NiCO3 in R-3c; vdW-DF2; lattice parameter a: 4.715 Å; lattice parameter c: 15.123 Å; vs expt.: a = 4.609, c = 14.737 Å (gaspeite)
SnGa4S7 in Pc; GGA-PBE; lattice parameter a: 7.385 Å; cell parameter along the b axis: 6.507 Å; β angle: 106.06 degrees; vs expt.: a = 7.269, b = 6.361, c = 12.408 Å (293 K, X-ray diffraction, on the paper's own axes)
Ni2Si (dinickel silicide) in Pnma; GGA-PBEsol; lattice parameter a: 4.915 Å; cell parameter along the b axis: 3.700 Å; lattice parameter c: 7.005 Å; vs expt.: a = 5.009 Å (powder, X-ray diffraction, on the paper's own axes)
AgTi2 in I4/mmm; vdW-DF2; lattice parameter a: 2.978 Å; lattice parameter c: 12.493 Å; vs expt.: a = 2.95 Å (MoSi2 type (C11b))
Be (beryllium) in P63/mmc; r²SCAN; lattice parameter a: 2.261 Å; lattice parameter c: 3.571 Å; vs expt.: a = 2.286, c = 3.583 Å (hcp, 291 K)
diaoyudaoite (sodium β-alumina); GGA-PBE; lattice parameter a: 5.652 Å; lattice parameter c: 22.790 Å; vs expt.: a = 5.59, c = 22.53 Å (β-Al2O3)
RbYTe2O6 in Pnma; vdW-DF3-opt2; lattice parameter a: 13.561 Å; cell parameter along the b axis: 6.109 Å; lattice parameter c: 8.424 Å; vs expt.: a = 13.728, b = 6.041, c = 8.632 Å (298 K, diffraction, on the paper's own axes)
β-dipotassium chromate; PBE+U; lattice parameter a: 7.770 Å; cell parameter along the b axis: 6.072 Å; lattice parameter c: 10.561 Å; vs expt.: a = 5.92 Å (oP28, on the paper's own axes)
defect chalcopyrite HgGa2Se4 in I-4; r2SCANh; lattice parameter a: 5.797 Å; lattice parameter c: 10.832 Å; vs expt.: a = 5.71 Å
hydroxyl topaz (Al2SiO6H2) in Pnma; SCAN; lattice parameter a: 8.939 Å; cell parameter along the b axis: 8.508 Å; lattice parameter c: 4.658 Å
Ca3WO6 (tricalcium tungstate) in P21/c; r²SCAN; lattice parameter a: 5.527 Å; cell parameter along the b axis: 5.814 Å; lattice parameter c: 9.693 Å; β angle: 124.47 degrees; vs expt.: a = 5.546, b = 5.809 Å (powder X-ray diffraction, on the paper's own axes)
cubic sodium chlorate; B3LYP; lattice parameter a: 6.649 Å; vs expt.: a = 6.583 Å (cubic)
millerite (nickel sulphide); GGA-PBE; lattice parameter a: 9.571 Å; lattice parameter c: 3.145 Å; vs expt.: a = 9.607, c = 3.143 Å (millerite, single crystal, natural crystal, about 1.6% Fe and 0.4% Co on Ni site, single-crystal X-ray diffraction)
W2BiErO9 in Pnma; r2SCAN+rVV10; lattice parameter a: 31.696 Å; cell parameter along the b axis: 5.602 Å; lattice parameter c: 3.922 Å; vs expt.: a = 32.112, b = 5.64, c = 3.958 Å (293 K, diffraction, on the paper's own axes)
Sr2Si5N8 in Pmn21; optB88-vdW; lattice parameter a: 5.737 Å; cell parameter along the b axis: 6.847 Å; lattice parameter c: 9.387 Å
vulcanite CuTe in Pmmn; r2SCANh; lattice parameter a: 3.205 Å; cell parameter along the b axis: 4.042 Å; lattice parameter c: 7.331 Å; vs expt.: a = 3.1, b = 4.02, c = 6.86 Å (diffraction, on the paper's own axes)